| compound | space group | system | theory | remark | result | expt. |
|---|---|---|---|---|---|---|
| HfAl2CaO6 | R32, rhombohedral | external pressure of 2.5 GPa | r²SCAN | - | atomic volume 9.6 Å3/atom | - |
| Al4In2AsPSb4 | P3m1, trigonal | shear strain of +1.12% between the [1-100] and [11-20] directions | GGA-PBE | - | computed electronic band gap 0.00 eV | - |
| InCuCl4 | C2/m, monoclinic | - | PBE+D3(BJ) | - | average distance from the Cu site to its 4 nearest neighbors 2.523 angstrom | - |
| AgLiP2S6 | C2, monoclinic | (010) biaxial strain, ε = -1% | GGA-PBEsol | - | length of lattice vector a 10.97 angstrom; b-axis length 6.898 angstrom; c 6.540 angstrom; volumetric mass density 3.063 g/cc; average nearest-neighbour interatomic distance 2.145 angstrom; distance from silver to the closest atom in its first coordination shell 2.584 angstrom | - |
| Sn3Mg | P6_3/mmc, hexagonal | - | PET-OMat-S (machine-learned potential) | - | lowest ω_opt(Γ) (< 0 if imaginary) 28.41 1/cm | - |
| ferroelectric NbLiO3 | - | R3c before relaxation | MACE-MPA-0 (machine-learned potential) | - | atomic volume 11.2 Å3/atom | volume = 10.61 Å³/atom (293 K, diffraction) |
| L12 MnPt3 | Pm-3m, cubic | - | PET-OMat-S (machine-learned potential) | - | longitudinal acoustic velocity (polycrystalline average) 4.044 km s⁻¹; polycrystalline transverse sound velocity 2.052 km s⁻¹; Debye temperature (elastic) 277.1 K | - |
| MoThB4 | Cmmm, orthorhombic | - | r²SCAN | - | electronic DOS in a window of about ±0.4 eV centered on the Fermi energy 0.330 states/eV per atom; shear modulus (VRH average) 193.0 GPa; Young's modulus (Voigt–Reuss–Hill average) 450.3 GPa; Poisson's ratio νH in the Hill approximation 0.166; longitudinal acoustic velocity (polycrystalline average) 7.308 km s⁻¹; polycrystalline transverse sound velocity 4.623 km s⁻¹ | - |
| Ba2ZrTiO6 | P4mm | - | SevenNet-0 (machine-learned potential) | - | atomic volume 14.5 Å3/atom | - |
| InAlO3 | R3c | - | MACE-MPA-0 (machine-learned potential) | without LO-TO splitting | maximum zone-center phonon frequency (no LO-TO splitting) 650 1/cm | - |
| Hf2SiN3 | C2/m, monoclinic | - | PET-OMat-S (machine-learned potential) | - | atomic volume 10.6 Å3/atom | - |
| FeMnO2 | C2/m | - | revPBE | doubtful | electronic DOS in a window of about ±0.4 eV centered on the Fermi energy 0.654 states/eV per atom | - |
| SnGe3Si2N8 | Pm, monoclinic | [100] axis strained uniaxially by +0.8% | PBE+D3(BJ) | - | average electron effective mass 0.31 mₑ | - |
| PbSn2Si | R3m, rhombohedral | [0001] axis strained uniaxially by +1% | r²SCAN | - | mean strain normal to the load axis -0.188 % | - |
| GaIn2Sb3 | Imm2, orthorhombic | [010] axis strained uniaxially by -3% | GGA-PBEsol | - | computed electronic band gap 0.00 eV | - |
| GaTa3 | Cmmm, orthorhombic | - | revPBE | - | electronic DOS in a window of about ±0.2 eV centered on the Fermi energy 0.861 states/eV per atom; mean magnitude of the group velocity on the Fermi surface 4.235 10⁵ m/s | - |
| Ru4Ge3Si | R3, rhombohedral | -1.5% biaxial strain parallel to (0001), zero out-of-plane strain | GGA-PBE | - | ΔE vs. the undeformed cell 9.560 meV/atom; ⟨σ∥⟩ (tension positive) -7.157 GPa | - |
| Ti8Si7Ge | P2/m, monoclinic | [100] axis strained uniaxially by +2.4% | GGA-PBE | doubtful | ΔE vs. the undeformed cell 0.416 meV/atom | - |
| K2S | P6_3/mmc, hexagonal | - | GW (G0W0@LDA) | - | computed smallest direct gap 3.995 eV | - |
| Cd3Au | Pm-3m, cubic | (001) biaxial strain, ε = -1.6% | GGA-PBEsol | - | electronic DOS in a window of about ±0.2 eV centered on the Fermi energy 0.283 states/eV per atom; ΔE vs. the undeformed cell 2.767 meV/atom; ⟨σ∥⟩ (tension positive) -1.486 GPa | - |
| cubic SrF2 | Fm-3m, cubic | - | GGA-PBE | - | length of lattice vector a 5.864 angstrom; volumetric mass density 4.137 g/cc; average nearest-neighbour interatomic distance 2.539 angstrom | a = 5.8 Å (fluorite type), density = 4.24 g/cm³ (293 K) |
| MoSSe | - | two-dimensional crystal | Stillinger-Weber (force field) | without LO-TO splitting | maximum zone-center phonon frequency (no LO-TO splitting) 490 1/cm | - |
| BaAl2SnO6 | P4/mmm | - | r²SCAN | - | electronic DOS in a window of about ±0.2 eV centered on the Fermi energy 0.156 states/eV per atom | - |
| Ga2InSc2N5 | R-3m, rhombohedral | +2.25% biaxial strain parallel to (0001), zero out-of-plane strain | GGA-PBE | - | ΔE vs. the undeformed cell 15.97 meV/atom; ⟨σ∥⟩ (tension positive) 9.882 GPa | - |